Compound; Symmetry; Case; experiment; Method; Remark; Calculated energy gap [eV]
AuCu5(10-10) slab; P-62m, #189; thickness t = 11.7 Å; -; HSE06 hybrid DFT; -; 0.00
YbMn2Ge2(100) slab; I4/mmm, #139; thickness t = 3.9 Å; -; HISS; -; 0.00
Nb3WMo2(010) slab; Cm, #8; thickness t = 9.6 Å; -; HISS; -; 0.00
In2S3(100) slab; P21/m, #11; thickness t = 12.4 Å; bulk In2S3 (beta, tetragonal, I41/amd): band gap 2.0 eV (single crystal, optical absorption); DFT (PBEsol); -; 1.04
SrAgBiSe3(010) slab; P21/m, #11; thickness t = 4.2 Å; -; HISS+SOC; -; 2.36
SrZrPd2; P4/mmm; (110) surface, 9.6 Å film; -; HSE06 hybrid DFT; -; 0.00
Ti2Te3(100) slab; C2/m, #12; thickness t = 18.0 Å; -; HISS; doubtful; 0.54
Mg4ZnS4Se; Cm, #8; -; -; GW (G₀W₀@PBEsol); -; 3.55